orthorhombic TaNiTe5 (space group Cmcm, No. 63) / r²SCAN+rVV10 / VRH shear modulus G: 18.52 GPa / Young's modulus (Voigt–Reuss–Hill average): 47.62 GPa / Hill-averaged Poisson ratio: 0.285
orthorhombic MnFe (space group Cmmm, No. 65), -2.4% biaxial strain in the (010) plane / PET-OMat-S (machine-learned potential) / V/N: 10.9 Å³/atom
tetragonal LaAgW2O8 (silver lanthanum tungstate) (space group I-4, No. 82), +1.5% uniaxial strain along [110] / r²SCAN / strain energy per atom: 0.720 meV/atom / stress along the uniaxial loading direction (positive for tension): 1.226 GPa
trigonal Ba3CaRh2O8 (space group P-3m1, No. 164) / MACE-MPA-0 (machine-learned potential) / V/N: 17.4 Å³/atom
C10H5FN2 (space group P-1) / r²SCAN+D3(BJ) / V/N: 11.0 Å³/atom [experiment: volume 11.77 Å³/atom (293 K, diffraction)]
tetragonal CS2 (carbon disulfide) (space group P4_2/mnm, No. 136), at 1.5 GPa / r²SCAN+D3(BJ) / VRH shear modulus G: 3.59 GPa / Young's modulus (Voigt–Reuss–Hill average): 9.95 GPa / single-crystal elastic constant C11: 15.82 GPa / single-crystal elastic constant C12: 15.00 GPa / single-crystal elastic constant C13: 12.01 GPa
Sn6GeSi5 (space group P3m1) / r²SCAN / formation energy per atom: 0.16 eV atom⁻¹
tetragonal TiNi2Pt (space group P4/mmm, No. 123), +3% biaxial strain in the (001) plane / HSE / calculated bandgap: 0.00 eV